DFT (PBEsol) run on aluminum tantalate (space group I4_1md, #109) finished: lowest zone-center optical phonon frequency (negative if imaginary) = 96.69 cm-1, lattice contribution to the c-axis thermal conductivity at 300 K = 9.693 W/(m·K) [experimental value: AlTaO4 (C2/m): thermal conductivity = 3.9 W/(m K) (polycrystal, 94.5% dense, 298 K, laser flash with DSC heat capacity)]
DFT (r2SCAN) run on SiGe (space group Imm2, #44), -2.4% biaxial strain parallel to (001) finished: lowest zone-center optical phonon frequency (negative if imaginary) = 104.9 cm-1
r2SCAN+D3(BJ) run on Pd3TeSe5 (space group P3m1, #156) finished: lowest zone-center optical phonon frequency (negative if imaginary) = 33.28 cm-1
hybrid DFT (HSE06) run on Pt3YGe (space group P4mm, #99) finished: lowest zone-center optical phonon frequency (negative if imaginary) = 83.70 cm-1
SevenNet-l3i5 (machine-learned potential) run on BeZnGe2Sb4 (space group I-4) finished: lowest zone-center optical phonon frequency (negative if imaginary) = 41.70 cm-1
PBEsol+D3(BJ) run on KIF2 (space group P6_3/mmc, #194) finished: lowest zone-center optical phonon frequency (negative if imaginary) = -30.51 cm-1
r2SCAN+D3(BJ) run on Ga3InTe3S (space group P3m1, #156) finished: lowest zone-center optical phonon frequency (negative if imaginary) = 17.34 cm-1
DFT (PBEsol) run on AuPt2Hf3 (space group P4/mmm, #123) finished: lowest zone-center optical phonon frequency (negative if imaginary) = 43.07 cm-1
PET-OMAD-S (machine-learned potential) run on chalcopyrite zinc germanium arsenide, +3.6% biaxial strain parallel to (001) finished: lowest zone-center optical phonon frequency (negative if imaginary) = 71.54 cm-1
DFT (r2SCAN) run on SnInRhRu (space group F-43m, #216) finished: lowest zone-center optical phonon frequency (negative if imaginary) = 147.6 cm-1
DFT (LDA) run on SnGe6Si (space group P3m1, #156), under 1.5 GPa pressure finished: lowest zone-center optical phonon frequency (negative if imaginary) = 44.47 cm-1
EAM (force field) run on TiAu4Al (space group Cmmm) finished: lowest zone-center optical phonon frequency (negative if imaginary) = -29.13 cm-1